Calculated properties

Formula & Symmetry & Case & Theory & Remark & Result & experimental value \\
\hline
Rh4Ni3Ge(100) surface & #139 & 7.6-Å-thick slab & vdW-DF-C09 & doubtful: it includes the strain energy of another functional's geometry & surface energy σ 2.61 J m-2 & - \\
CdHg2SeTe2 & #36 & - & PBEsol & - & G_H 13.67 GPa; Hill-averaged Young's modulus 37.19 GPa; Poisson's ratio (Voigt–Reuss–Hill average) 0.360; polycrystalline longitudinal sound velocity 2.937 km s⁻¹; shear sound speed (polycrystalline) 1.373 km s⁻¹; elastic-constant Debye temperature T_D 144.4 K & - \\
Y3Pd2Zn & #164 & neutral yttrium vacancy defect (next to 4 Pd and 4 Zn), 36-atom cell, μ_i = μ_i(pure element) & HSE06 & doubtful: it includes the strain energy of another functional's geometry & formation enthalpy 1.99 eV & - \\
Ca4Ir & Pm-3m & neutral Ca vacancy (12-fold site), 40-atom cell & HSE06 & - & density of electronic states g(E) within roughly 0.4 eV on either side of the Fermi level 0.496 states/eV per atom & - \\
CoCu6Al(11-20) surface & #166 & 4.0-Å-thick slab & HISS & - & density of electronic states g(E) within roughly 0.2 eV on either side of the Fermi level 0.295 states/eV per atom; spin polarization near the Fermi level -10.49 %; maximum local spin moment 1.912 Bohr magnetons & - \\
TiIrCoAl & P4mm & - & HSE06 & - & density of electronic states g(E) within roughly 0.4 eV on either side of the Fermi level 0.365 states/eV per atom & - \\
B1 SrO & - & titanium at the strontium position, 1 in every 16 substituted & LDA+U & doubtful: the moment doesn't fit the electron count, so bands are partly filled on this k-mesh & net spin magnetic moment per cell 1.778 Bohr magnetons; maximum local spin moment 1.272 Bohr magnetons & - \\
Sr2Pt2InSn3 & Cm & - & PET-MAD-S 1.6 (machine-learned potential) & - & bulk elastic modulus 56 GPa & - \\
MgF2 & - & (110) film, ≈10-Å-thick layer & rVV10 & - & calculated electronic band gap 5.65 eV & - \\
HfTi2TaS2Te5Se & Pm & - & HSE06+D3(BJ) & - & calculated electronic band gap 0.00 eV & - \\
In2Ga2SSe3 & #156 & zinc at the indium position (next to 1 In and 3 S), 1 in every 8 substituted & LDA & doubtful & net spin magnetic moment per cell 0.000 Bohr magnetons; maximum local spin moment 0.000 Bohr magnetons & - \\
Ti4Cu2O & #227 & cadmium at the copper position, 1 in every 8 substituted & HSE06 & - & density of electronic states g(E) within roughly 0.4 eV on either side of the Fermi level 0.347 states/eV per atom; spin polarization near the Fermi level -9.98 %; net spin magnetic moment per cell 10.18 Bohr magnetons; maximum local spin moment 0.504 Bohr magnetons & - \\
Pt4NiCu4 & #139 & - & r²SCAN & - & lowest optical phonon frequency at Γ (imaginary shown as negative) 72.55 cm-1 & - \\
ZrTi2SnS8 & P2/m & Sb substituting for Sn, 1 in 4 & r²SCAN+D3(BJ) & - & calculated energy gap between occupied and unoccupied states 0.000 eV & - \\
AuCu5(10-10) surface & #189 & 11.7-Å-thick slab & PBEsol & - & surface energy σ 1.72 J m-2 & - \\
rock-salt InN & #225 & bromine at the nitrogen position, 1 in every 16 substituted & r²SCAN & - & calculated energy gap between occupied and unoccupied states 0.000 eV & - \\
LaOH(110) surface & #216 & 11.9-Å-thick slab & PBEsol & - & E_vac − E_VBM 4.29 eV & - \\
chalcopyrite ZnGeP2 & #122 & selenium at the germanium position, dopant: Se, 25% & HSE06 & - & calculated largest energy gap near the Fermi level 0.292 eV; calculated energy gap between occupied and unoccupied states 0.292 eV & undoped ZnGeP2 (I-42d): band gap = 2.0 eV (single crystal, absorption edge and electroreflectance) \\
A15 Mo3Al & #223 & silicon at the aluminum position, 1 in every 8 substituted & r²SCAN-L & - & density of electronic states g(E) within roughly 0.4 eV on either side of the Fermi level 0.466 states/eV per atom & - \\
Cs4Ba2Cl4IBr3 & #38 & - & MACE-MPA-0 (machine-learned potential) & - & cell volume per atom 48.5 Å3/atom & - \\
Mg5Cu & #189 & - & SevenNet-0 (machine-learned potential) & - & cell volume per atom 20.0 Å3/atom & - \\
Al8C3N4 & R-3m & Fe substituting for Al (next to 1 C and 3 N), 1 in 24 & HSE06 & - & energy of substitution 2.39 eV & - \\
ordered GaTe0.25S0.75 & #156 & arsenic at the tellurium position, 1 in every 4 substituted & SG4 & doubtful: it includes the strain energy of another functional's geometry & energy of substitution 0.07 eV & - \\
RuCo2Ni2Al5 & P4mm & - & HSE06 & - & total magnetic moment per atom 0.20 μB/atom & - \\
Ca3Zn2Ge4 & C2/m & (010) surface, 6.3 Å film & r²SCAN+D3(BJ) & - & surface energy σ 1.10 J m-2 & - \\
MgCd2STe2 & Cm & (010) surface, 11.0 Å film & HISS+SOC & - & calculated E_g^dir 2.804 eV & - \\
Cu2ZnO4 & #15 & neutral copper on the zinc site, 28-atom cell, μ_i = μ_i(pure element) & r²SCAN & - & formation enthalpy 1.93 eV & - \\
LaAu5 & #191 & barium at the lanthanum position, 1 in every 6 substituted & r²SCAN & - & energy of substitution 0.12 eV & - \\
Au3In4Sn2(100) surface & #119 & 9.3-Å-thick slab & PBEsol & - & workfunction 4.38 eV & - \\
HfPtNiZn & I-4m2 & - & HSE06 & - & calculated electronic band gap 0.00 eV & - \\
Ni3CuAl4 & #47 & neutral nickel on the copper site, 32-site supercell & r²SCAN & - & maximum host-atom displacement 0.035 Å & - \\
Sr6SiGeO2 & Pmn21 & - & PBEsol & - & cell volume per atom 25.1 Å3/atom & - \\